Computed values

formula & space group & system & method & remark & magnetic moment [μB/atom] & experiment \\
\hline
Sr2MnB2O6 & P21/c, monoclinic & - & PBE+U & - & 0.00 & - \\
SrRuO3 & I4/mcm & +3% uniaxial strain along [110] & PW91 & - & 0.38 & unstrained SrRuO3 (Pnma): saturation moment per atom 0.32 μB \\
CsK2Cr2F9 & P-62c, hexagonal & - & r2SCAN & - & 0.00 & - \\
Ca2Mn2N & P4/mmm, tetragonal & - & PBEsol & - & 0.00 & - \\
LaCo7O12 & Im-3, cubic & - & r2SCAN & - & 0.10 & - \\
NaCrO2 & C2/m & - & PBEsol & - & 0.00 & - \\
bcc Co & - & - & r2SCAN & - & 1.98 & saturation moment per atom 1.41 μB (bcc) \\
RuV3O8 & Pmmm, orthorhombic & - & r2SCAN & doubtful & 0.11 & - \\
Co3NiCu & R3m, rhombohedral & uniaxial [0001] strain of +0.8% & PBEsol & - & 1.11 & - \\
MnFe & Pm-3m, cubic & uniaxial [111] strain of +3% & PBEsol & - & 1.54 & - \\
RuCoCdAl & P4mm & - & optB88-vdW & - & 0.27 & - \\
Hf2Co3Pt3B2 & P4mm, tetragonal & - & PBE & - & 0.06 & - \\
MnFeCo2Ni4 & Pmm2 & - & r2SCAN & - & 1.61 & - \\
RbFeTe2 & C2/c, monoclinic & - & PBE & - & 0.00 & - \\
Ni2Ga2O5 & P63/mmc, hexagonal & - & r2SCAN & - & 0.45 & - \\
CoPt & Pm-3m, cubic & - & PBEsol & - & 1.13 & CoPt (tetragonal, P4/mmm): saturation moment per atom 1.18 μB (low temperature) \\
Sr2IrNiO6 & I4/m, tetragonal & 16 GPa & PBE & doubtful & 0.47 & - \\
FeCo3 & Cmmm, orthorhombic & uniaxial [001] strain of +2.25%, laterally clamped & PBEsol & - & 1.84 & - \\
1T-FeI2 & - & uniaxial [11-20] strain of +2%, laterally clamped & rev-vdW-DF2 & - & 0.00 & - \\
Ni3Au4 & Cm, monoclinic & ferromagnetic order & PBEsol & - & 0.15 & - \\
La2CoO4 & I4/mmm, tetragonal & - & PBE & - & 0.25 & - \\
Fe3C & Pnma, orthorhombic & -2.4% biaxial strain parallel to (001) & revPBE & - & 1.34 & unstrained Fe3C (cementite, Pnma): saturation moment per atom 1.2 μB (291 K, average per Fe atom at 18 C) \\
Cr3Te2Se & P-6m2, hexagonal & constrained to the V3Te2Se lattice & PBEsol & - & 1.71 & - \\
CrNiAs & P-62m & -0.75% uniaxial strain along [11-20] & LDA & - & 0.41 & unstrained CrNiAs (P-62m): saturation moment per atom 0.3713 μB (powder, 4.2 K, SQUID magnetometry) \\